Computed values

| formula | symmetry | case | observed | method | remark | result |
|---|---|---|---|---|---|---|
| SrPdGa3 | Cmcm, orthorhombic | uniaxial [100] strain of +2% | - | r²SCAN | - | lattice constant a 6.558 Å; unit-cell edge length b 10.38 Å; c lattice constant 5.968 Å; crystal density 6.595 g cm⁻³; average nearest-neighbor distance 2.674 Å; distance from palladium to the closest atom in its first coordination shell 2.522 Å |
| Si3H | - | sheet, +1% biaxial strain in its plane | - | BLYP | - | VBM depth below vacuum 4.61 eV |
| stishovite (silica) | - | - | optical gap = 8.75 eV (single crystal, 290 K, optical absorption threshold) | HSE06 | - | theoretical E_gap 7.30 eV |
| ordered Ge0.25Si0.75 | P-6m2, hexagonal | +0.75% equibiaxial strain in (11-20) | - | PET-OMAD-S (machine-learned potential) | - | volume per atom 20.8 Å3/atom |
| InTe | P-6m2 | - | - | r2SCAN+rVV10 | without LO-TO splitting | top zone-centre optical mode 206 1/cm |
| ordered ZnS0.5Se0.5 | Pmn2_1, orthorhombic | +0.8% equibiaxial strain in (010) | - | Stillinger-Weber (force field) | - | energy relative to the unstrained structure 1.074 meV atom⁻¹; mean in-plane stress σ∥ (positive = tensile) 1.008 GPa |
| NbW3S2Se6 | P3m1 | +2.4% biaxial strain in the (0001) plane | - | r2SCAN+D3(BJ) | - | mean density of states in a window of roughly ±0.4 eV centred on EF 0.213 states/eV per atom; energy relative to the unstrained structure 17.54 meV atom⁻¹; mean in-plane stress σ∥ (positive = tensile) 5.576 GPa |
| CdTiO3 | Imma | - | - | LDA | doubtful | me* 0.73 mₑ |